DFT results

Crystal  Symmetry  Functional  Remark  Result  observed
MgScGaS4  Imma  r²SCAN  -  calculated Eg^dir 0.80 eV  -
CdGa2Br6  C2/c  HSE06  -  calculated Eg^dir 3.72 eV; calculated E_gap with SO coupling 3.64 eV  -
CuFeI4  I-4  r2SCAN+U+rVV10  -  calculated Eg^dir 0.93 eV; calculated E_gap with SO coupling 0.64 eV  -
CrMoO3  R-3  HSE06  -  calculated Eg^dir 2.87 eV  -
Ba2SrThSe7  Imm2  HSE06  -  calculated Eg^dir 1.55 eV; calculated E_gap with SO coupling 1.49 eV; calculated lowest direct bandgap including spin-orbit interaction 1.50 eV  -
KCuPu2Cl8  P-1  r2SCAN+rVV10  -  calculated Eg^dir 0.73 eV; calculated E_gap with SO coupling 0.64 eV  -
YInS3  P2_1/m  HSE06  -  calculated Eg^dir 3.04 eV; calculated E_gap with SO coupling 3.00 eV  -
AgInF5  Immm  r²SCAN  -  calculated Eg^dir 0.92 eV  -
LiC4PN4F2  Pbcm  HSE06  -  calculated Eg^dir 7.42 eV; calculated E_gap with SO coupling 7.42 eV  -
Nd2TeS2  P-3m1  HSE06  4f levels left out  calculated Eg^dir 2.75 eV; calculated E_gap with SO coupling 2.28 eV; calculated lowest direct bandgap including spin-orbit interaction 2.64 eV  -
K2SrF6  P-1  HSE06  -  calculated Eg^dir 3.37 eV; calculated E_gap with SO coupling 3.34 eV  -
orthorhombic SrPbO3  Pnma  GW (G0W0@r2SCAN)  -  calculated Eg^dir 1.57 eV; quasiparticle renormalization factor Z at the VBM 0.72; Z_CBM 0.75; calculated E_gap with SO coupling 1.56 eV; calculated lowest direct bandgap including spin-orbit interaction 1.56 eV  band gap = 1.76 eV (optical)
Bi2NiAlO6  R3  HSE06  -  calculated Eg^dir 1.18 eV; calculated E_gap with SO coupling 0.93 eV  -
Sr2EuCu2RuO8  P4/mmm  HSE06  -  calculated Eg^dir 1.65 eV  -
Na2Bi2PaSe6  C2/m  r2SCAN+rVV10  -  calculated Eg^dir 0.81 eV; calculated E_gap with SO coupling 0.16 eV  -
K2AuPuO6  I4/mmm  HSE06  -  calculated Eg^dir 1.92 eV  -